Calculated properties

CuScSn in P6_3mc | DFT-r2SCAN | computed band gap 0.00 eV
Pt2Si in I4/mmm, (101) surface | the study of adsorption in HSE06+D4 (starting from r²SCAN's structures) | adsorption energy of H by HSE06+D4 -0.02 eV | adsorption energy of S by HSE06+D4 -0.66 eV | adsorption energy of H less that of S by HSE06+D4 0.64 eV
MnO14Rb3Rh2Sn4 in P-1 | DFT-HSE06 | computed least direct gap 3.12 eV
MgGa2N2 in P3m1 | DFT-r2SCAN | net moment 0.00 μB/atom
Li2Mg5Ga4Te12 in I-4 | DFT-r2SCAN | volume 32.1 Å³/atom
TlSbF6 in R-3, (11-20) surface | r²SCAN+rVV10 | ionization energy 8.93 eV
Hf2Ni3Pd3 in P6_3/mmc | DFT-r2SCAN | density 12.35 g/cm³ | energy above competing phases 72 meV/atom | cohesive energy 5.49 eV/atom | states at Fermi level 0.15 per eV per atom
Pb12Ti11RuO35F in Fmm2 | DFT-r2SCAN (remark: the magnetic order is undecided) | net moment 0.02 μB/atom
maslovite (BiPtTe), (1 0 0) facet, slab: large | BEEF-vdW, on RPBE's structures | adsorption energy of H by BEEF-vdW -0.11 eV | adsorption energy of CO by BEEF-vdW -0.65 eV | adsorption energy of H less that of CO by BEEF-vdW 0.54 eV
B2HNd2Ni8 in Cmm2 | DFT-r2SCAN | energy of formation -0.39 eV/atom
double perovskite tricalcium tungstate, compare: structure | DFT (LDA) | volume in LDA 12.25 Å³ per atom | formation energy in LDA -3.180 eV per atom; vs observed: volume = 12.91 Å³/atom (diffraction), formation enthalpy = -2930.5 kJ/mol (298 K)
Cs4Mo3Nb4O14 in P-6 | G₀W₀@r²SCAN (with r²SCAN's spin-orbit coupling added) | computed least direct gap by G0W0 with spin-orbit coupling 2.30 eV | computed excess of the least direct gap over the band gap by G0W0 with spin-orbit coupling 0.45 eV
AgNaNi2O8V2 in P-1 | r²SCAN+rVV10 | bulk modulus 88 GPa
CaLiMg3N4Y in Pc | r²SCAN+rVV10 | energy of formation -1.13 eV/atom
CsSc3Te5 in Pnma | r²SCAN+rVV10 | density 5.07 g/cm³ | energy above competing phases 7 meV/atom | cohesive energy 4.37 eV/atom
AlIr2O6 in Pbcn, (0 0 1) facet | DFT-r2SCAN | work function 6.08 eV
Al3ClS4 in C2 | DFT-HSE06 | computed least direct gap 4.16 eV
hafnium silicate in Cmcm | DFT-r2SCAN | volume 12.2 Å³/atom; vs observed: HfSiO4 (I41/amd): volume = 10.73 Å³/atom (diffraction)
Li2CoSiO4 in Pmn21 | r²SCAN+U | bulk modulus 101 GPa
Pr2S7Si2 in P2_1/c | DFT-r2SCAN | density 3.43 g/cm³ | energy above competing phases 64 meV/atom
Hg3Na2Y2 in P4mm | r²SCAN+rVV10 | shear modulus 16 GPa | Young's modulus 41 GPa
HfNiPd in P4/nmm, (1 1 1) facet, nonmagnetic calculation | DFT-r2SCAN | work function 4.03 eV
As2CaPbZn in P-3m1 | DFT-HSE06 | computed band gap 0.49 eV
pyrochlore-type scandium disilicate | r²SCAN, of the electrons alone, at long wavelengths | birefringence 0.000 | refractive index 2.028; vs observed: Sc2Si2O7 (thortveitite, C2/m): refractive index = 1.809 (single crystal, at 589 nm, greatest principal value)